First-principles data

* chalcopyrite CuGaTe$_{2}$: revPBE mean atomic volume 29.0 Å^3/atom
* cotunnite-type SrH2 (Pnma): optB88-vdW mean atomic volume 14.7 Å^3/atom [observed: volume = 14.93 Å³/atom (293 K, diffraction)]